First-principles data

Calculations on ScTiCu2 (P4/mmm, no. 123) (-3.6% biaxial strain in the (001) plane, other dimensions held) with r²SCAN yield a net magnetic moment of 0.16 μB/atom.

With revPBE, we obtain for MnCoPtCu (Pmmm, no. 47) a net magnetic moment of 1.32 μB/atom.

With GGA-PBEsol, we obtain for La2FeAlO6 (P4/mmm, no. 123) (at 5 GPa) (remark: doubtful) a net magnetic moment of 0.24 μB/atom.

When Ni0.75Pd0.25 (alloy, Fm-3m) is measured, the saturation moment per atom is 0.59 μB. With GGA-PBE, we obtain for Ni3Pd (Fm-3m, no. 225) a net magnetic moment of 0.57 μB/atom.

Calculations on MnFe2CoB2 (Cm) (-1.6% biaxial strain in the (001) plane) with GGA-PBE yield a net magnetic moment of 0.85 μB/atom.

Calculations on Bi2AlFeO6 (R3, no. 146) with GGA-PBE yield a net magnetic moment of 0.50 μB/atom.

With AM05, we obtain for TiPtAl2 (Fm-3m) (+1% uniaxial strain along [110], other dimensions held) a net magnetic moment of 0.49 μB/atom.

Calculations on MgCdMnO3 (P3m1) with PW91 yield a net magnetic moment of 0.82 μB/atom.